Simulation summary

rVV10 run on tritin tetraoxide (Sn3O4) (P2_1/c, No. 14), Na_Sn center (3-fold site), site fraction 1/12 finished: theoretical widest DOS gap near the Fermi level EF = 1.689 eV, theoretical energy of the lowest unoccupied state relative to the highest occupied state = 0.000 eV; vs experiment: Sn3O4 (P21/c): band gap = 2.46 eV (powder, nanostructure, UV-vis diffuse reflectance)